{"compound": "(001)-oriented rocksalt yttrium bismuthide surface", "space_group": "Fm-3m", "system": "9.5 Å film", "method": "PBE", "electron work function [eV]": 3.79}
{"compound": "CoPt2CuAl8", "space_group": "Cmmm", "method": "SCAN", "DOS within ~0.4 eV of EF [states/eV per atom]": 0.424}
{"compound": "(100)-oriented MgZn4O5 surface", "space_group": "C2/m", "system": "17.4 Å film", "lab value": "Zn0.8Mg0.2O (P63mc): electron affinity = 3.7 eV (film, UPS and UV-vis Tauc gap)", "method": "r²SCAN+D4", "electron affinity (EA) [eV]": 4.71}
{"compound": "Na4Cl3Br", "space_group": "Immm", "system": "Se at the Cl position (site 1 of 2), under -0.75% of biaxial strain in the (100) plane, 8.33% Se", "method": "PBE", "calculated maximum gap around the Fermi energy [eV]": 3.266, "calculated electronic gap between occupied and empty levels [eV]": 0.000}